Within DFT-r2SCAN, Pt₃Ag₄ (#12) is found to have a volume of 16.3 Å³ per atom.
Within DFT-HSE06, Li₄NCl (#166) is found to have a volume of 12.4 Å³ per atom.
When KBePO4 (Pna21) is measured, the volume is 12.51 Å³/atom (diffraction). KBePO₄ (#33) was studied in DFT-r2SCAN, where its volume equals 12.5 Å³ per atom.
Sc₉In₃O₂ (#164) was studied in DFT-r2SCAN, where its volume equals 19.1 Å³ per atom.
Pt₂AlO₆ (#58) was studied in DFT-r2SCAN, where its volume equals 10.4 Å³ per atom.
Bi₂OTe₂ (#129) was studied in HSE06+D3, where its volume equals 26.6 Å³ per atom.
Within r²SCAN+rVV10, HgHS (#14) is found to have a volume of 19.6 Å³ per atom.
BaCu (Cmcm) was studied in r²SCAN+rVV10, where its volume equals 32.5 Å³ per atom.